With PET-OMAD-S (machine-learned potential), we obtain for SnSiO4 (Cmmm) a cell volume per atom of 9.9 Å³ per atom.
Calculations on Cs2SrV4O12 (P4/mmm) (at 1.5 GPa) with GGA-PBE yield a cell volume per atom of 18.6 Å³ per atom. In the lab, Cs2SrV4O12 (P4/mmm) at ambient pressure shows a volume of 18.41 Å³/atom (diffraction).
Calculations on Cu2F3 (R-3c) with SevenNet-l3i5 (machine-learned potential) yield a cell volume per atom of 11.9 Å³ per atom.
Calculations on GeSn$_{2}$N$_{4}$ (P2$_{1}$/m) (+1.5% axial strain in the [001] direction) with PET-OMat-S (machine-learned potential) yield a cell volume per atom of 15.7 Å³ per atom.
With PET-OMat-S (machine-learned potential), we obtain for GeGa$_{2}$S$_{4}$ (I$\bar{4}$m2) a cell volume per atom of 19.7 Å³ per atom.
With GFN1-xTB (tight binding), we obtain for CSi$_{7}$ (Pm) a cell volume per atom of 18.9 Å³ per atom.
With PET-OMAD-S+D3(BJ) (machine-learned potential), we obtain for Ga4TeSe2S (R3m) (+3% biaxial strain in the (0001) plane) a cell volume per atom of 24.3 Å³ per atom.
With PET-OMat-S (machine-learned potential), we obtain for face-centered cubic Hf a cell volume per atom of 22.4 Å³ per atom. In experiments on Hf (P63/mmc), the volume is 22.35 Å³/atom (diffraction).
Calculations on Mg$_{2}$Sc$_{2}$AlGaO$_{8}$ (Pm) with MACE-MPA-0 (machine-learned potential) yield a cell volume per atom of 11.3 Å³ per atom.
Calculations on Cs$_{4}$RhCuC$_{4}$ (P$\bar{3}$m1) ((11$\bar{2}$0) plane strained biaxially by +1.5%) with vdW-DF yield a cell volume per atom of 31.0 Å³ per atom.
Calculations on BaHfN$_{2}$ (R3m) ((0001) plane strained biaxially by -1.2%) with PET-MAD-S 1.6+D3(BJ) (machine-learned potential) yield a cell volume per atom of 19.0 Å³ per atom.
Calculations on WTaSTe$_{3}$ (P3m1) (at 4 GPa) with rev-vdW-DF2 yield a cell volume per atom of 22.2 Å³ per atom.
Calculations on Hf$_{2}$ZrSiSe$_{8}$ (Amm2) with PET-MAD-S 1.6+D3(BJ) (machine-learned potential) yield a cell volume per atom of 25.4 Å³ per atom.
Calculations on Ti2Mo2SeTe7 (P3m1) (-2.4% biaxial strain in the (0001) plane) with rev-vdW-DF2 yield a cell volume per atom of 25.1 Å³ per atom.
Calculations on SrFe$_{2}$ZrO$_{6}$ (P4/mmm) (at 4 GPa) with MACE-MPA-0 (machine-learned potential) yield a cell volume per atom of 11.4 Å³ per atom.
With r²SCAN, we obtain for AgHgAsS3 (Cc) a cell volume per atom of 22.7 Å³ per atom. As measured, it has a volume of 21.86 Å³/atom (diffraction).
With PET-OMAD-S (machine-learned potential), we obtain for Y$_{2}$In$_{2}$AlN$_{5}$ (R$\bar{3}$m) a cell volume per atom of 12.4 Å³ per atom.
With PET-OMat-S (machine-learned potential), we obtain for PdGe (P63/mmc) (started as wurtzite) a cell volume per atom of 20.6 Å³ per atom. When PdGe (Pnma) is measured, the volume is 15.75 Å³/atom (diffraction).
Calculations on In$_{2}$GaAlS$_{6}$ (P$\bar{6}$m2) with PBE+D3 yield a cell volume per atom of 21.2 Å³ per atom.
Calculations on In2GaSb3 (I-4m2) with r²SCAN yield a cell volume per atom of 33.1 Å³ per atom.
Calculations on Ge5Si (P3m1) with Tersoff (force field) yield a cell volume per atom of 22.2 Å³ per atom.
With SevenNet-0 (machine-learned potential), we obtain for PbCdTe2 (I4/mcm) (at 1.5 GPa) a cell volume per atom of 30.3 Å³ per atom.
Calculations on hexagonal TiB$_{2}$ (at 16 GPa) with CHGNet 0.3.0 (machine-learned potential) yield a cell volume per atom of 8.1 Å³ per atom. In experiments on TiB2 (P6/mmm) at ambient pressure, the volume is 8.55 Å³/atom (diffraction).
With PET-OMat-S (machine-learned potential), we obtain for AgNi3Al4 (P4/mmm) a cell volume per atom of 13.1 Å³ per atom.